Simulation summary

Formula & Space group & System & lab value & Theory & Remark & Mean atomic volume [Å3/atom] \\
\hline
Zn4PtSeTe4 & P4mm, #99 & - & - & PET-MAD-S 1.6 (machine-learned potential) & - & 24.1 \\
CaGeCl4 & P4/nmm & - & - & rev-vdW-DF2 & - & 24.0 \\
Pb2ZrTiO6 & Pmm2, #25 & (010) plane strained biaxially by +1% & - & PET-OMAD-S+D3(BJ) (machine-learned potential) & - & 13.4 \\
SrPbZr2O6 & Pmm2 & - & - & GGA-PBE & - & 14.7 \\
ZnSnO3 & Pnma, #62 & - & - & SevenNet-l3i5 (machine-learned potential) & - & 11.5 \\
alpha-cristobalite SiO2 & P41212, #92 & under uniaxial strain of -1.5% in the [001] direction & unstrained SiO2 (P41212): volume 14.11 Å³/atom (10 K, diffraction) & Vashishta (force field) & - & 13.4 \\
LaH2F & P6/mmm, #191 & under uniaxial strain of -2% in the [11-20] direction & - & MS2 & - & 17.2 \\
SnSi3C2Ge2 & Cm, #8 & - & - & PET-MAD-S 1.6 (machine-learned potential) & doubtful: it relaxed to a cell whose proportions differ from the given one's by over 8% & 16.0 \\
Si & - & - & volume 20.02 Å³/atom (298 K, diffraction) & r²SCAN & - & 20.2 \\
La2S2Te & I4/mmm & at 2 GPa & - & PET-OMat-S (machine-learned potential) & - & 29.2 \\
PtPdSi2 & Pmn21 & - & - & MACE-MPA-0 (machine-learned potential) & - & 15.0 \\
Ga4TeSe3 & P3m1, #156 & under uniaxial strain of -2.4% in the [11-20] direction & - & SevenNet-l3i5+D3(BJ) (machine-learned potential) & - & 26.0 \\
SiGe7 & P-43m, #215 & - & - & revTPSS & - & 21.4 \\
FeNbSe4 & P-6m2, #187 & - & - & rev-vdW-DF2 & - & 20.3 \\
Li8Cu3Cr2O10 & P1 & - & - & PBE+U & - & 10.3 \\
PrLuAgZn & P4mm & - & - & GGA-PBEsol & - & 22.2 \\